Calculated properties

orthorhombic VMg2BiO6 (space group Cmcm, No. 63)
functional: r²SCAN+rVV10
calculated energy gap: 3.7 eV

NaInSn2 (space group P212121)
functional: r2SCAN meta-GGA
calculated energy gap: 0.4 eV

hexagonal CuKTe (space group P63/mmc, No. 194)
functional: HSE06 hybrid DFT
calculated energy gap: 1.7 eV

tetragonal Mg3SiS4Br2 (space group I41/amd, No. 141)
functional: HSE06 hybrid DFT
calculated energy gap: 3.0 eV

tetragonal K2N3Br (space group P4/mbm, No. 127)
functional: HSE06 hybrid DFT
calculated energy gap: 5.1 eV

orthorhombic ScClO8S (space group Fmm2, No. 42)
functional: PBE0
calculated energy gap: 6.5 eV

orthorhombic AgKO2 (space group Cmcm, No. 63)
functional: DFT-LDA
calculated energy gap: 1.1 eV

BeSO4 (space group P3121)
functional: an optimally tuned hybrid
calculated energy gap: 11.6 eV

monoclinic BaN6 (space group P21/m, No. 11)
functional: HSE06 hybrid DFT
calculated energy gap: 5.1 eV

monoclinic Ba3PoO6 (space group P21/c, No. 14)
functional: r²SCANh
calculated energy gap: 3.2 eV

orthorhombic Cu2Si2PN5 (space group Cmc21, No. 36)
functional: HSE06 hybrid DFT
calculated energy gap: 3.5 eV

monoclinic PdFeF5 (space group P21/c, No. 14)
functional: r2SCAN meta-GGA
calculated energy gap: 2.0 eV

2H-AuAlO2 (space group P63/mmc)
functional: HSE06 hybrid DFT
calculated energy gap: 1.8 eV

orthorhombic TlBO3 (space group Pnma, No. 62)
functional: r²SCANh
calculated energy gap: 1.2 eV

Mg2BeH6 (space group P-1)
functional: r2SCAN meta-GGA
calculated energy gap: 3.8 eV

rhombohedral Rb7I5 (space group R3m, No. 160)
functional: HSE06 hybrid DFT
calculated energy gap: 0.4 eV

Tl2InGaTe4 (space group I-42m)
functional: HSE06 hybrid DFT
calculated energy gap: 1.1 eV
observed: Tl2InGaTe4 (alloy, I4/mcm): band gap 0.85 eV (thermal gap from resistivity and Hall carrier density)

hexagonal Ga2SrN2 (space group P63/mmc, No. 194)
functional: HSE06 hybrid DFT
calculated energy gap: 1.8 eV

trigonal V2TiK2O8 (space group P-3m1, No. 164)
functional: r²SCAN+rVV10
calculated energy gap: 2.7 eV

tetragonal Sm2SiO4Te (space group P4/nbm, No. 125)
functional: DFT (PBE)
remark: 4f levels left out
calculated energy gap: 1.1 eV

tetragonal ZnNa2Cl4 (space group I-4, No. 82)
functional: r²SCANh
calculated energy gap: 6.0 eV

monoclinic ThS3O11 (space group C2, No. 5)
functional: r²SCAN+rVV10
calculated energy gap: 5.0 eV

monoclinic GeP (space group C2/m, No. 12)
functional: HSE06 hybrid DFT
calculated energy gap: 1.1 eV
observed: band gap 0.9 eV

orthorhombic TiLi2N2 (space group Ibam, No. 72)
functional: HSE06 hybrid DFT
calculated energy gap: 3.3 eV